[VASP (PBEsol with hybrid band edges)] (Ge, Te) co-doped GaAs–15% GaP (10^18.85 cm⁻³ Ge, 10^18.8 cm⁻³ Te) annealed at 475 °C after growth at 1000 °C in 10^−1 bar of hydrogen at anion share 0: log₁₀ of the hole density in cm⁻³ = 17.35, log10 of the solubility limit in cm⁻³ = 20.35, supersaturation in energy terms = -0.515 eV
[r²SCAN+rVV10] Y3Ni2Rh2I [P-6m2, #187]: formation energy per atom = -0.73 eV/atom
[a fit to the RPA's screening (on r²SCAN's bands)] Ca2TeI2 [R-3m, #166]: range-separation parameter of the model dielectric function = 1.17 Å⁻¹
[r²SCAN] Na2BaMg(PO4)2 [P-3m1, #164]: volume per atom = 12.2 Å³/atom [lab value: Na2BaMg(PO4)2 (P-3): volume 12.17 Å³/atom (diffraction)]
[HSE06] Sr2HfGeO6 [I4/m, #87]: computed min. direct gap = 6.45 eV
[our DFT code (PBEsol)] Si: the Si(001) surface with 3 N and 2 O added, structure fdc84d: energy referenced to the starting point = -4.86 eV
[r²SCAN] Sr3Be4N4Te [P4/nbm]: formation energy per atom = -1.32 eV/atom
[PBEsol] K2H2TeO5 [P-1, #2]: computed E_gap = 2.79 eV
[r²SCAN+rVV10] Lu3SbSe6(010) [C2/c, #15]: ionization potential (IP) = 5.69 eV
[VASP (PBEsol)] boron-doped zinc-blende SiC (N_B = 10^17 cm⁻³, T_growth = 1425 °C, anion share = 0.8): log₁₀ of the hole density in cm⁻³ = 16.90, log10 of the compensating charge concentration in cm⁻³ = 14.01, log10 of the solubility limit in cm⁻³ = 18.16, supersaturation in energy terms = -0.396 eV
[r²SCAN] Ti6CP2 [C2/m, #12]: formation energy per atom = -1.03 eV/atom
[HSE06] cubic CsSnBr3 [Pm-3m, #221]: computed min. direct gap = 0.68 eV
[r²SCAN+rVV10] Na3TaBr2F6 [P-1, #2]: volume per atom = 19.6 Å³/atom
[r²SCAN] YRh3B2 [P6/mmm, #191]: computed E_gap = 0.00 eV
[VASP (PBE, initial state)] F–Si–NH–Si(O)(O)–NH2 surface dimer (ε = −1%): Si 2p chemical shift for the left atom = 0.96 eV, ΔEB(Si 2p) of the right atom = 1.23 eV
[r²SCAN] ZrIr2 [Fd-3m]: net magnetic moment μ = 0.00 μB/atom